rhombohedral Fe6ZrGe4 (space group #166), magnetic configuration: parallel / DFT-LDA / net spin moment: 0.83 μB per atom
hexagonal Fe3Cu (space group #194) / BEEF-vdW / net spin moment: 1.43 μB per atom
trigonal Mo3S2Te4 (space group #156), constrained to the Sn3S2Te4 lattice / TM / net spin moment: 0.67 μB per atom
Cr2TaNbC4 (space group R-3m), R-3m order with 20% unlike pairs / r2SCAN meta-GGA / net spin moment: 0.52 μB per atom
tetragonal Pb2FeTaO6 (lead iron tantalate) (space group #123) / r2SCAN meta-GGA (remark: not the ground state) / net spin moment: 0.48 μB per atom
HgMnSeTe (space group P3m1), on the lattice of HgZnSeTe / DFT (PBEsol) / net spin moment: 1.23 μB per atom
monoclinic CuGaO2 (copper gallium oxide) (space group #6) / r2SCAN meta-GGA / net spin moment: 0.03 μB per atom
tetragonal Fe5Co4Ni (space group #83), +3% [100]/[001] shear strain / optPBE-vdW / net spin moment: 2.08 μB per atom; vs observed: unstrained Fe5Co4Ni (alloy, Im-3m): saturation moment per atom = 2.126 μB (300 K, VSM saturation at room temperature)
orthorhombic BaSr2FeO5 (space group #71), AFM, alternating (110) planes / DFT (PBEsol) (remark: doubtful) / net spin moment: 0.03 μB per atom
KLa2MnO5 (space group Immm), spins parallel / DFT-LDA / net spin moment: 0.28 μB per atom
Rh2O3(II)-type iron(III) oxide (space group #60), (100) plane strained biaxially by -2.25% / DFT (PBEsol) / net spin moment: 0.40 μB per atom; vs observed: unstrained Fe2O3 (γ, Fd-3m): saturation moment per atom = 0.46 μB (extrapolated to 0 K)
Cr2Fe5Ni (space group I4/mmm) / r²SCAN+rVV10 (remark: doubtful) / net spin moment: 0.71 μB per atom